DFT (PBEsol) run on MnCoPdNi (#47), -3% biaxial strain in the (100) plane finished: volume per atom = 11.7 Å3/atom
LDA+U run on CuF₂ (#61), -1% uniaxial strain along [100] finished: volume per atom = 10.0 Å3/atom [measured: unstrained CuF2 (P21/c): volume = 11.57 Å³/atom (diffraction)]
DFT-LDA run on Sn₄S₃Se₅ (#156) finished: volume per atom = 22.8 Å3/atom
DFT (PBEsol) run on AgCuAl₂ (#225) finished: volume per atom = 14.5 Å3/atom